DFT results

At the HSE06 hybrid DFT level, tetragonal ordered Ba<sub>0.5</sub>Sr<sub>0.5</sub>TiO<sub>3</sub> (P4/mmm, tetragonal) shows a calculated lowest direct bandgap of 3.50 eV. When Ba0.5Sr0.5TiO3 (alloy, Pm-3m) is measured, the smallest direct gap is 3.96 eV (film, optical transmittance).